Simulation summary

Within HSE06@PBE, Ga4Se3S (space group P3m1) is found to have a calculated band gap of 1.87 eV.

As measured, SnS2 (P-3m1) has a band gap of 2.28 eV (single crystal, 300 K, indirect, XPS and IPES). Within r²SCAN+D3(BJ), SnS2 (space group Fd-3m) is found to have a calculated band gap of 1.50 eV.

Within HSE06@PBE, InGa3Se3S (space group P3m1) ((0001) in-plane biaxial strain of -1.6%) is found to have a calculated band gap of 1.79 eV.

Experiment gives Ge0.9Sn0.1 (alloy, Fd-3m) a smallest direct gap of 0.53 eV (film, 59 nm, 82 K, photovoltage spectroscopy). Within LDA, SnGe9 (space group Imm2) (under uniaxial strain of -0.8% in the [001] direction) is found to have a calculated band gap of 0.00 eV.

In2GaAlN4 (space group P3m1) was studied in PBE0@PBE, where its calculated band gap equals 1.77 eV.

Sc3YIn2Ga3As9 (space group P31m) was studied in vdW-DF, where its calculated band gap equals 0.00 eV.

HfNiSi (space group F-43m) (+0.75% uniaxial strain along [001]) was studied in GW (G0W0@PBEsol), where its calculated band gap equals 1.22 eV.

Within r2SCAN, Ta5WN3 (space group Cm) ((100) in-plane biaxial strain of -1%) is found to have a calculated band gap of 0.00 eV.

InAlO3 (space group P63/mmc) (on the lattice of InGaO3) was studied in HSE06, where its calculated band gap equals 3.24 eV.

SrPbSn2O6 (space group P4/mmm) was studied in HSE03, where its calculated band gap equals 2.41 eV.

Within HSE06@PBE, Ca2SbPO6 (space group Fm-3m) (at 4 GPa) is found to have a calculated band gap of 2.91 eV.

Within revPBE, HfTi3O8 (space group Cmmm) (+1.5% uniaxial strain along [010]) is found to have a calculated band gap of 2.08 eV.

A sheet of WSSe (-0.75% uniaxial strain along a shortest lattice vector) was studied in GFN1-xTB (tight binding), where its calculated band gap equals 2.16 eV.

When MgTiO3 (R-3) is measured, the band gap is 3.7 eV (298 K). magnesium titanate (space group P4mm) was studied in PBEsol0, where its calculated band gap equals 5.45 eV.

HfSiC2 (space group P3m1) (using the TiSiC2 cell parameters) was studied in SCAN, where its calculated band gap equals 1.05 eV.

Within PBE, TaMo5N6 (space group C2/m) (under 4 GPa) is found to have a calculated band gap of 0.00 eV.

Within PBEsol, delafossite copper aluminum oxide (space group R-3m) is found to have a calculated band gap of 1.94 eV.

As measured, unstrained Ag3Sn (Pmmn) has a band gap of 0 eV (a metal, no gap). Within PBE+D3, epsilon-Ag3Sn ((001) in-plane biaxial strain of -0.75%) is found to have a calculated band gap of 0.00 eV.

In2TaNb3Ge4Sb2 (space group I4mm) was studied in PBEsol, where its calculated band gap equals 0.00 eV.

PbGa2O4 (space group Cc) was studied in LDA, where its calculated band gap equals 3.38 eV.

LiBeN (space group P21/c) was studied in HSEsol, where its calculated band gap equals 3.79 eV.

Within WC, CaFCl (space group P4/nmm) (using the SrFCl cell parameters) is found to have a calculated band gap of 5.01 eV.

Within PBE, Gd2CoGa4Al4 (space group P4/mmm) is found to have a calculated band gap of 0.00 eV.

PdNi (space group P-6m2) ((10-10) in-plane biaxial strain of +2.25%) was studied in LDA, where its calculated band gap equals 0.00 eV.